FeSi-type GaPd was studied in HSE06, where its volume equals 14.8 Å³/atom. Measurements on it find a volume of 14.68 Å³/atom (295 K, diffraction). alpha-P$_2$Zn$_3$ (geometry optimized with r2SCAN) was studied in r2SCANh, where its theoretical smallest valence-to-conduction band separation at the same k-point equals 1.22 eV. Experiment gives it a band gap of 1.5 eV (300 K, direct). cubic Cs$_2$F$_6$KMn in Fm$\bar{3}$m was studied in RPBE, where its theoretical bandgap energy equals 0.47 eV. Within PBE+D3, kyawthuite (BiSbO4) in C2/c is found to have an a-axis length of 12.059 angstrom, a unit-cell parameter b of 4.958 angstrom, a lattice parameter c of 5.519 angstrom and a β angle of 105.88 °. Experiment gives it b = 4.878 Å (single crystal, single-crystal XRD, on the paper's own axes). Within HSEsol, rhombohedral BiTe$_2$Tl in R$\bar{3}$m is found to have a volume of 33.9 Å³/atom. CrNaO$_6$Si$_2$ pyroxene was studied in AM05, where its elastic stiffness c33 equals 275 GPa, its elastic stiffness c44 equals 67.2 GPa and its elastic stiffness c66 equals 94.1 GPa. scheelite-type BaO$_4$W in I4$_1$/a was studied in vdW-DF3-opt2, where its K$_0$ equals 64 GPa. Measurements on it find a bulk modulus of 57 GPa. Within B3LYP, orthorhombic BaF$_4$Mg in Cmc2$_1$ is found to have a theoretical bandgap energy of 9.27 eV. Experiment gives it an optical gap of 9.5 eV (absorption onset from transmission and excitation spectra). lacunar spinel GaV4Se8 in F-43m was studied in BEEF-vdW, where its volume equals 21.1 Å³/atom. When it is measured, the volume is 20.02 Å³/atom (diffraction). Within AFQMC, chalcopyrite As$_2$CdGe (using the r2SCAN-rVV10 relaxed structure) (remark: in a supercell of 8 atoms, carried to the infinite crystal by the RPA) is found to have a volume of 24.9 Å³/atom. hexagonal Br$_3$CsMn in P6$_3$/mmc was studied in LAK (remark: in its own antiferromagnetic order), where its net magnetic moment μ equals 0.00 Bohr magnetons per atom. Cs2SnP2Se6 in P21/c was studied in r2SCAN0, where its theoretical smallest valence-to-conduction band separation at the same k-point equals 3.79 eV. As measured, it has a band gap of 2.06 eV (monoclinic).